As measured, Mo0.5W0.5S2 (alloy, P63/mmc) has a smallest direct gap of 1.86 eV (300 K, A exciton transition energy, exciton binding not added). When WMoS4 in Pmmn is calculated with PBE, the calculated smallest direct gap is 1.435 eV.
When W$_3$Au in Fm-3m, No. 225 is calculated with RPBE, the volume is 17 Å³/atom.
When SiGe$_7$ in P-43m, No. 215 is calculated with GFN1-xTB (tight binding), the volume is 24 Å³/atom.
We ran optB86b-vdW on a 2D sheet of WSSe in R3m, No. 160 (2 layers) and found that its hole mass (harmonic mean over directions) is 1.133 m_e.
When the Ag$_2$In$_3$(10-10) surface in P-3m1, No. 164 (12.4 Å film) is calculated with PBE, the mean distance to the nearest neighbour is 2.880 Å, the distance between the film's outermost nuclei is 11.03 Å and the shortest distance between two atoms is 2.834 Å.
We ran PBEsol on a neutral Pb-on-S antisite (site 1 of 3) in Pb3Sn2S5 in C2/m (30-atom cell, from the pure elements) (remark: doubtful) and found that its formation energy is 2.5 eV.
We ran rev-vdW-DF2 on the HfPdBi(110) surface in I4mm, No. 107 (14.3 Å film) and found that its density of states within about 0.2 eV of the Fermi level is 0.671 states/eV per atom.
When Sn$_2$CGe in P3m1, No. 156 is calculated with PBE, the density of states within about 0.2 eV of the Fermi level is 0.214 states/eV per atom and the mean Fermi velocity is 3.944 10⁵ m/s.
When bulk NbS2 (phase not stated) is measured, the band gap is 0 eV (a metal, no gap). We ran r2SCAN on the (001) surface of NbS2 in I41/amd (11.9 Å film) and found that its calculated band gap is 0.0 eV.
As measured, undoped GeO2 (rutile, P42/mnm) has a band gap of 4.68 eV (10 K, optical absorption). We ran HSE06@PBE on a neutral interstitial fluorine atom (F$_{i}$) in rutile GeO$_2$ in P4$_2$/mnm, No. 136 (24-atom cell) and found that its calculated widest gap near the Fermi level is 3.064 eV, its calculated gap between filled and empty levels is 3.064 eV, its net spin moment of the cell is 1 μB and its largest spin moment on one atom is 0.398 μB.
We ran PBE on a neutral magnesium-on-zirconium antisite (Mg$_{Zr}$) in MgCu$_2$ZrC$_2$ in P4/mmm, No. 123 (24-atom cell) and found that its mean outward shift of the defect site's first shell of neighbours is 0.064 Å and its largest shift of a host atom is 0.064 Å.
When ZnSiN$_2$ in P3m1, No. 156 is calculated with LDA, the formation energy is -1.0 eV/atom.
We ran PBEsol on the (110) surface of SrCu2N2 in P2/m (12.5 Å film) and found that its density of states within about 0.2 eV of the Fermi level is 0.718 states/eV per atom.
We ran vdW-DF-cx on the (11-20) surface of In5P4Sb in R3m (8.5 Å film) and found that its electron affinity is 3.8 eV.
When Ni$_3$Zn$_2$O$_8$ in P6$_3$mc, No. 186 is calculated with r²SCANh, the calculated widest gap near the Fermi level is 1.341 eV and the calculated gap between filled and empty levels is 1.341 eV.
When the SnSi$_3$(11-20) surface in R3m, No. 160 (8.1 Å film, hydrogen-capped) is calculated with PBE, the ionization potential is 4.7 eV.